HSE06 gives A15 Nb<sub>3</sub>Ir ((111) biaxial strain, ε = +2.4%) a calculated band gap of 0.00 eV. In experiments on unstrained Nb3Ir (Pm-3n), the band gap is 0 eV (a metal, no gap).

r²SCAN+SOC gives NpOI (P4/nmm) a calculated band gap of 0.30 eV.